DFT results

formula & symmetry & system & functional & remark & calculated E$_g$ [eV] & experiment \\
\hline
GaInSe$_2$ & - & ultrathin sheet, two layers, turned 180°, Se over a hollow & r2SCAN+D3(BJ) & - & 1.3 & - \\
Br$_6$LaY & P$\bar{6}$, no. 174 & - & GW (G₀W₀@PBE) & doubtful & 6.4 & - \\
HfO$_4$Zr & Pmma, no. 51 & 2 + 2 superlattice & HSE06@PBE & - & 6.0 & - \\
Al$_2$SSe & - & ultrathin sheet & r2SCAN+D3(BJ) & - & 2.3 & - \\
MoSi$_2$Ti & P$\bar{6}$m2, no. 187 & - & DFT-LDA & - & 0.0 & - \\
AlB$_2$InN$_4$ & P3m1, no. 156 & 1 + 1 superlattice & r²SCAN & - & 1.2 & - \\
Zn4S2TeSe & P-4m2 & 1 + 1 superlattice & HSE06@PBE & - & 1.8 & - \\
N$_2$NbZr & C2/m, no. 12 & - & GGA-PBEsol & - & 0.0 & - \\
Pt$_2$STe & - & ultrathin sheet, two layers, parallel, S over Te & PBE+D3(BJ) & - & 0.0 & - \\
CoTe$_2$ & - & ultrathin sheet & PW91 & - & 0.0 & - \\
ZrSeTe & - & sheet, two layers, turned 180°, Se over Se & PBE+D3(BJ) & - & 0.0 & - \\
Cl$_2$Pb & P4$_2$/mnm, no. 136 & - & GGA-PBE & - & 3.1 & Cl2Pb (orthorhombic, Pnma): band gap = 4.86 eV (5 K, from n=1 and n=2 excitons, assumed hydrogenic, exciton series) \\
BaSrTi2O6 & Fm-3m & 1 + 1 superlattice & r2SCAN+rVV10 & - & 2.1 & Ba0.5Sr0.5TiO3 (alloy, Pm-3m): optical gap = 3.96 eV (film) \\
La2Br3Cl3 & P-6 & 3 + 3 superlattice & DFT-LDA & - & 3.8 & - \\
tetragonal As$_2$BaNi$_2$ & I4/mmm, no. 139 & - & WC & - & 0.0 & band gap = 0 eV (metallic, no gap) \\
InN$_3$SiZn & Cc, no. 9 & - & HSE06@PBE & - & 2.8 & - \\
SeTe$_2$Y$_2$ & - & ultrathin sheet, two layers, parallel, Te over Y & PBE+D3(BJ) & - & 0.7 & - \\
zinc-blende GeSi & - & 1 + 1 superlattice & PBE0 & - & 1.7 & Si0.5Ge0.5 (alloy, amorphous): optical gap = 1.43 eV (film, hydrogenated a-Si,Ge:H, about 50 at.% Ge, magnetron sputtered, Tauc plot) \\
GeO$_4$Ti & I$\bar{4}$m2, no. 119 & 1 + 1 superlattice & AM05 & - & 2.6 & - \\
SSeZr & - & ultrathin sheet, two layers, parallel, Se over Se & HSE & - & 1.2 & - \\
H$_4$HfTi & P4/mmm, no. 123 & 1 + 1 superlattice & GGA-PBEsol & - & 0.0 & - \\
In$_{2}$AlGaP$_{4}$ & Pc & 2 + 2 superlattice & HSE06@PBE & - & 1.8 & Al0.25Ga0.25In0.5P (alloy, F-43m): band gap = 2.25 eV (disordered alloy, at direct-indirect crossover composition) \\
S$_2$Sn & - & ultrathin sheet, two layers, parallel, S over S & HSE06@PBE & - & 2.3 & - \\
Cd$_2$SSeTeZn & Pmm2, no. 25 & 1 + 1 superlattice & GGA-PBE & - & 0.4 & - \\